According to PET-MAD-S 1.6 (machine-learned potential), hexagonal tantalum niobium phosphide TaNbP2 [P-6, No. 174] has a single-crystal elastic constant C11 of 141.0 GPa, a single-crystal elastic constant C12 of 155.0 GPa, a single-crystal elastic constant C13 of 98.08 GPa, a single-crystal elastic constant C33 of 191.6 GPa and a single-crystal elastic constant C44 of 65.89 GPa.

According to revTPSS, rhombohedral indium gallium sulfide In3GaS6 [R3, No. 146] has a formation energy from the elements of -0.56 eV atom⁻¹.

At the DFT (PBE) level, orthorhombic intermetallic ZrHfPb2 [Pmma, No. 51] shows a density of electronic states g(E) within roughly 0.4 eV on either side of the Fermi level of 0.495 states/eV per atom.

According to SevenNet-l3i5 (machine-learned potential), D022 Al3Mo has a formation energy from the elements of -0.38 eV atom⁻¹.

At the DFT (PBE) level, rhombohedral intermetallic Ti2Ru4PtAl3 [R3m, No. 160] (+3% uniaxial strain along [0001], other dimensions held) shows a computed band gap of 0.00 eV.

At the SCAN level, tetragonal lead calcium ruthenium oxide PbCaRu2O6 [I-42m, No. 121] (remark: doubtful: it includes the strain energy of another functional's geometry) shows a formation energy from the elements of -1.58 eV atom⁻¹.

Experiment gives Pd (Fm-3m) a volume of 14.75 Å³/atom (diffraction). At the DFT (PBE) level, fcc Pd shows a cell volume per atom of 15.3 Å³ per atom.

According to DFT (PBEsol), orthorhombic barium lead tin oxide BaPbSn2O6 [Amm2, No. 38] (-0.5% biaxial strain in the (001) plane) has a lattice parameter a of 8.158 Å, a lattice constant b of 5.769 Å, a c lattice constant of 5.855 Å, a mass density of 8.170 g cm⁻³, an average nearest-neighbor distance of 2.158 Å and a minimum distance from O to its nearest neighbors of 2.036 Å.